First-principles data

## rhombohedral Co$_3$RuSi$_4$ [R3], +2% (0001) biaxial strain, out-of-plane dimension fixed
r2SCAN+rVV10 results
computed bandgap energy: 0.00 eV

## rhombohedral AlInO$_3$ [R32], (10$\bar{1}$0) in-plane biaxial strain of +2%
HSE06@PBE results
computed bandgap energy: 4.02 eV

## RhCo [R-3m]
DFT (r2SCAN) results
DOS near E$_F$ (about ±0.2 eV): 1.024 states/eV per atom
average band velocity magnitude at E$_F$: 4.263 10⁵ m/s
spin polarisation of the electronic states near the Fermi level: -62.59 %
largest on-site spin moment: 2.112 μ_B

## 6H-CSi [P6$_3$mc], (0001) in-plane biaxial strain of +2%
MACE-MPA-0 (machine-learned potential) results
E$_{strain}$: 14.72 meV/atom
half-trace of the in-plane stress tensor (compression negative): 10.81 GPa

## rhombohedral AlH$_6$La [R$\bar{3}$m], +1% (0001) biaxial strain, out-of-plane dimension fixed
DFT (PBEsol) results
computed E$_g$ (direct): 2.901 eV

## alpha-SeSn [Pnma], +2.25% strain along [010], no Poisson relaxation
rev-vdW-DF2 results
CBM effective mass: 0.17 m0

## SSeSn, 2D form
HSE06@PBE results
remark: doubtful
VBM depth below vacuum: 6.55 eV

## Nb2W2Se5Te3 [P3m1]
DFT-LDA results
DOS near E$_F$ (about ±0.4 eV): 0.431 states/eV per atom

## I$_2$Li$_4$O, 2D form, in-plane ε$_{xx}$ = ε$_{yy}$ = +1.5%
DFT-LDA results
VBM depth below vacuum: 6.34 eV

## hexagonal CaI$_2$ [P6$_3$mc]
PET-OMat-S+D3(BJ) (machine-learned potential) results
V/N: 39.5 Å³/atom

## cubic O$_4$SiTi [F$\bar{4}$3m]
PBE+U results
V/N: 21.1 Å³/atom

## cubic Mn [Fm$\bar{3}$m]
DFT (PBE) results
second-order elastic constant C$_{44}$: 178.2 GPa

## tetragonal BiO$_2$ScTe [I4mm], using the ScBiO$_2$Se cell parameters
DFT (PBE) results
lowest Γ-point phonon frequency excluding acoustic modes (imaginary reported as negative): 78.92 cm⁻¹

## trigonal ordered Hg$_{0.5}$Zn$_{0.5}$S [P3m1], P = 2 GPa
Stillinger-Weber (force field) results
remark: without LO-TO splitting
top zone-centre optical mode: 462 cm⁻¹

## rhombohedral HgPbSeTe [R3m]
DFT (PBEsol) results
V/N: 27.7 Å³/atom

## triclinic MoO$_8$TaV [P1]
DFT (PBEsol) results
V/N: 13.2 Å³/atom

## Ba4HfZr3O12 [Im-3m], +1% biaxial strain in the (001) plane
DFT-LDA results
CBM effective mass: 0.47 m0

## trigonal ordered Cs$_{0.5}$K$_{0.5}$I [P$\bar{3}$m1]
DFT (PBE) results
second-order elastic constant C$_{13}$: 6.19 GPa
second-order elastic constant C$_{33}$: 18.40 GPa
second-order elastic constant C$_{44}$: 6.02 GPa
VRH Poisson's ratio: 0.293
polycrystalline longitudinal sound velocity: 2.130 km s⁻¹
S-wave velocity of the polycrystalline material: 1.153 km s⁻¹

## tetragonal In$_3$N$_6$Sc$_2$Y [I4mm]
DFT (PBEsol) results
remark: doubtful
hole effective mass m$_h$* harmonically averaged over directions: 0.680 m0

## rhombohedral BBe$_2$F$_2$KO$_3$ [R32], P = 10 GPa
HSE06@PBE results
computed E$_g$ (direct): 10.22 eV
measured: BBe2F2KO3 (R32) at ambient pressure: optical gap 8.43 eV (UV absorption edge)

## cubic SiV [Fm$\bar{3}$m]
DFT (r2SCAN) results
V/N: 14.4 Å³/atom

## cubic F$_6$O$_4$PbZr$_3$ [Fm$\bar{3}$m], P = 12 GPa
PET-OMAD-S (machine-learned potential) results
lowest Γ-point phonon frequency excluding acoustic modes (imaginary reported as negative): 68.80 cm⁻¹

## hexagonal AlBN$_2$ [P$\bar{6}$2m]
hybrid DFT (HSE06) results
computed E$_g$ (direct): 3.887 eV

## hexagonal C$_2$GaV [P6$_3$mc]
DFT (PBEsol) results
CBM effective mass: 0.76 m0

## rhombohedral In<sub>2</sub>GaAlS<sub>6</sub> [R3]
DFT (PBEsol) results
computed bandgap energy: 0.93 eV

## orthorhombic ordered Ge$_{0.25}$Si$_{0.75}$O$_2$ [Immm], P = 2 GPa
rigid-ion Morse (force field) results
lowest Γ-point phonon frequency excluding acoustic modes (imaginary reported as negative): 201.4 cm⁻¹

## Al6P5N [P31m], -1.2% biaxial strain in the (0001) plane
DFT (PBEsol) results
cell parameter a: 6.376 angstrom
c: 6.131 angstrom
crystallographic density D$_x$: 2.545 g/cc
mean nearest-neighbor separation: 2.161 angstrom
smallest first-neighbour distance of nitrogen: 1.928 angstrom
longest N–neighbour distance in the first coordination sphere: 1.939 angstrom

## trigonal AlB$_2$P$_3$ [P3m1], +1% strain along [0001], no Poisson relaxation
DFT (PBE) results
mean nearest-neighbor separation: 2.044 angstrom
smallest first-neighbour distance of aluminum: 2.248 angstrom
longest Al–neighbour distance in the first coordination sphere: 2.412 angstrom

## cubic Fe$_3$NiO [Pm$\bar{3}$m], using the Fe$_3$NiN cell parameters
DFT (r2SCAN) results
magnetic moment: 1.61 μB/atom

## Nb5MoC3N3 [P3m1]
LAK results
computed bandgap energy: 0.00 eV

## monoclinic ordered W$_{0.5}$Mo$_{0.5}$Te$_2$ [Cm]
HSE06@PBE results
computed bandgap energy: 1.21 eV

## SrCaTiSnO6 [Pmm2]
RPBE results
computed E$_g$ (direct): 3.644 eV